antiperovskite Ti3InC was studied in LDA, where its bulk modulus B equals 172 GPa.
Within GGA-PBEsol, Hg4Te3Se (P-43m) is found to have a volumetric mass density of 7.910 g/cm³, an average nearest-neighbor distance ⟨dNN⟩ of 2.741 Å, a cell parameter a of 6.426 Å, a mean nearest-neighbour (NN) distance of tellurium for a coordination number of 4 of 2.812 Å and a mean nearest-neighbour (NN) distance of selenium for a coordination number of 4 of 2.698 Å.
Within HSE, antifluorite rubidium selenide (#225) is found to have a computed E_gap of 2.8 eV.
Within GGA-PBEsol, NiPtAl2 (#123) is found to have a volumetric mass density of 9.714 g/cm³, an average nearest-neighbor distance ⟨dNN⟩ of 2.582 Å, a mean nearest-neighbour (NN) distance of nickel for a coordination number of 8 of 2.582 Å and a mean nearest-neighbour (NN) distance of platinum for a coordination number of 8 of 2.582 Å.
TiRh3 (#221) was studied in r²SCAN (remark: without LO-TO splitting), where its highest Γ-point phonon frequency equals 221 cm^-1.
HfAlB4 (#47) was studied in r²SCAN, where its computed E_gap equals 0.0 eV.
bcc vanadium was studied in r²SCAN, where its atomic volume equals 13 Å^3/atom. Measurements on it find a volume of 13.94 Å³/atom (diffraction).
Within GGA-PBEsol, Mo2IrCu (#25) is found to have a DOS within ~0.2 eV of EF of 0.684 states/eV per atom, a ⟨vF⟩ of 3.934 10⁵ m/s, an arithmetic mean of the Voigt and Reuss shear moduli of 119.1 GPa, a Hill Young's modulus EH of 313.6 GPa, a free-carrier plasma energy averaged over all directions of 5.160 eV and a (ρλ)_avg over directions of 8.991 10⁻¹⁶ Ω m².
Within r2SCAN+rVV10, Rb2SiF6 (Fm-3m) (remark: doubtful: it includes the strain energy of another functional's geometry) is found to have a ΔEf of -3.5 eV/atom. In the lab, Rb2SiF6 (Fm-3m) shows a formation enthalpy of -2838 kJ/mol, or -3.268 eV/atom (single crystal, 298 K).
MoRuSi (#216) was studied in GGA-PBEsol, where its volumetric mass density equals 7.847 g/cm³, its average nearest-neighbor distance ⟨dNN⟩ equals 2.492 Å, its cell parameter a equals 5.754 Å and its mean distance d_avg of the 4 nearest atoms from the Mo site equals 2.492 Å.
Within LDA, Na4H3I (Pm-3m) is found to have an electron effective mass m* of 0.45 mₑ.
fluorite cadmium fluoride (at 2.5 GPa) was studied in GGA-PBEsol, where its elastic stiffness coefficient c44 equals 24.09 GPa, its Voigt-Reuss-Hill Poisson ratio ν_VRH equals 0.373, its longitudinal wave speed cL in a polycrystal equals 5.068 km s⁻¹, its transverse sound velocity vt of the polycrystalline aggregate equals 2.281 km s⁻¹ and its elastic-constant Debye temperature TD equals 327.3 K. In experiments on CdF2 (Fm-3m) at ambient pressure, the C44 is 21.75 GPa. In experiments on CdF2 (fluorite, Fm-3m) at ambient pressure, the Poisson's ratio is 0.36 (295 K, Hill average of single-crystal constants, ultrasonic pulse), the longitudinal speed of sound is 4.829 km/s (295 K, Hill average of single-crystal constants, ultrasonic pulse), the transverse speed of sound is 2.26 km/s (295 K, Hill average of single-crystal constants, ultrasonic pulse) and the Debye temperature is 321.9 K (295 K, from elastic constants, Hill average of single-crystal constants, ultrasonic pulse).